DFT-HSE06 gives rhombohedral Ba6BiSc(BO3)6 in R-3, #148 a calculated lowest direct bandgap of 5.45 eV.
DFT-HSE06 predicts that cubic Ge3N4 in I-43d, #220 has a calculated lowest direct bandgap of 3.39 eV.
DFT-HSE06 predicts that orthorhombic MgSiAs2 in Pna21, #33 has a calculated lowest direct bandgap of 2.30 eV. Measurements on MgSiAs2 (I-42d) find an optical gap of 1.83 eV (at an unstated temperature).
DFT-HSE06 gives trigonal BiScCrO7 (bismuth scandium chromium oxide) in P-3, #147 a calculated lowest direct bandgap of 2.12 eV and a calculated band-gap energy (incl. SOC) of 2.11 eV.
HSE06+D3 gives In3GaN4 in Pmn21 a calculated lowest direct bandgap of 1.27 eV, a calculated band-gap energy (incl. SOC) of 1.27 eV, a crystal density of 6.98 g/cm^3 and an E_hull (compound itself excluded from the hull) of 21 meV atom⁻¹.
DFT-HSE06 gives triclinic Ag3Al5S9 (silver aluminum sulfide) in P1, #1 a calculated lowest direct bandgap of 2.92 eV.
DFT-HSE06 gives α-Ga4GeO8 a calculated lowest direct bandgap of 4.27 eV, a crystal density of 5.64 g/cm^3 and an E_hull (compound itself excluded from the hull) of -5 meV atom⁻¹.
DFT-r2SCAN predicts that triclinic Bi2Cd3O6 (bismuth cadmium oxide) in P-1, #2 has a calculated lowest direct bandgap of 1.94 eV.
DFT-HSE06 predicts that orthorhombic Cd5Ga6O14 (cadmium gallium oxide) in Cmc21, #36 has a calculated lowest direct bandgap of 2.77 eV.
DFT-HSE06 predicts that orthorhombic Ca2HfO4 (calcium hafnium oxide) in Pbca, #61 has a calculated lowest direct bandgap of 6.18 eV, a calculated band-gap energy (incl. SOC) of 6.07 eV, a crystal density of 5.55 g/cm^3 and an E_hull (compound itself excluded from the hull) of 29 meV atom⁻¹.
DFT-HSE06 gives Ge3Si2 in P41212 a calculated lowest direct bandgap of 2.30 eV and a calculated band-gap energy (incl. SOC) of 1.88 eV. As measured, Si0.4Ge0.6 (alloy, amorphous) has an optical gap of 1.41 eV (film, hydrogenated alloy).
HSEsol gives tetragonal CdAs2 (cadmium arsenide) in I4122, #98 a calculated lowest direct bandgap of 1.47 eV, a crystal density of 5.94 g/cm^3 and an E_hull (compound itself excluded from the hull) of -35 meV atom⁻¹. In the lab, it shows a density of 5.64 g/cm³ (tetragonal).
r2SCAN+U predicts that MoSi2O7 in Cccm has a calculated lowest direct bandgap of 3.88 eV and a calculated band-gap energy (incl. SOC) of 3.87 eV.
DFT-HSE06 predicts that trigonal YBi2I3 (yttrium bismuth iodide) in P31m, #157 has a calculated lowest direct bandgap of 1.93 eV and a calculated band-gap energy (incl. SOC) of 1.51 eV.
DFT-HSE06 predicts that tetragonal Cu2MgSnTe4 (copper magnesium tin telluride) in I-42m, #121 has a calculated lowest direct bandgap of 0.93 eV and a calculated band-gap energy (incl. SOC) of 0.71 eV.
HSE06+D3 predicts that TlHoSe2 in R-3m (remark: 4f levels left out) has a calculated lowest direct bandgap of 2.52 eV and a calculated band-gap energy (incl. SOC) of 1.49 eV.
r2SCANh gives monoclinic MgAu2P2S6 in C2, #5 a calculated lowest direct bandgap of 2.69 eV, a crystal density of 4.40 g/cm^3 and an E_hull (compound itself excluded from the hull) of 17 meV atom⁻¹.
DFT-r2SCAN predicts that triclinic Li6Zn6V5SbO24 in P1, #1 has a calculated lowest direct bandgap of 3.73 eV.
DFT-HSE06 predicts that triclinic SrW2O7 (strontium tungsten oxide) in P-1, #2 has a calculated lowest direct bandgap of 0.61 eV.
DFT-HSE06 gives 2-MnP4 a calculated lowest direct bandgap of 1.70 eV. Measurements on MnP4 (monoclinic 8-layer (8L), C2/c) find a band gap of 0.28 eV (single crystal, thermal gap, twice the resistivity activation energy, resistivity vs temperature).
DFT-HSE06 gives Ba2ScInTe5 in Cmc21 a calculated lowest direct bandgap of 1.50 eV and a calculated band-gap energy (incl. SOC) of 1.23 eV.
DFT-r2SCAN predicts that triclinic PdGa5Al3O14 (palladium gallium aluminum oxide) in P1, #1 has a calculated lowest direct bandgap of 1.89 eV.
DFT-HSE06 predicts that SrCaU2O8 in C2/m has a calculated lowest direct bandgap of 3.72 eV.
DFT-HSE06 gives monoclinic NaHoGe2Te4 in Pm, #6 (remark: 4f levels left out) a calculated lowest direct bandgap of 1.43 eV and a calculated band-gap energy (incl. SOC) of 1.20 eV.
vdW-DF-cx gives SnSeS in R3m a calculated lowest direct bandgap of 0.70 eV.
DFT-HSE06 predicts that cubic Mg4Al6O12Te in I-43m, #217 has a calculated lowest direct bandgap of 4.52 eV.
DFT-HSE06 gives orthorhombic CsNbO3 (cesium niobium oxide) in Pbcm, #57 a calculated lowest direct bandgap of 5.62 eV and a calculated band-gap energy (incl. SOC) of 5.61 eV.
DFT-HSE06 gives tetragonal CeHfO4 (cerium hafnium oxide) in I41/a, #88 a calculated lowest direct bandgap of 3.59 eV.
DFT-HSE06 gives La3Cu3Sb4 in I-43d a calculated lowest direct bandgap of 0.55 eV and a calculated band-gap energy (incl. SOC) of 0.39 eV.
DFT-HSE06 predicts that rhombohedral Ca3Ge4S7 in R3, #146 has a calculated lowest direct bandgap of 2.39 eV.
DFT-HSE06 predicts that tetragonal BeAl2SiN4 in I-42m, #121 has a calculated lowest direct bandgap of 4.69 eV.
DFT-HSE06 predicts that monoclinic Al(NH3)(NH2)F2 in Pc, #7 has a calculated lowest direct bandgap of 6.91 eV.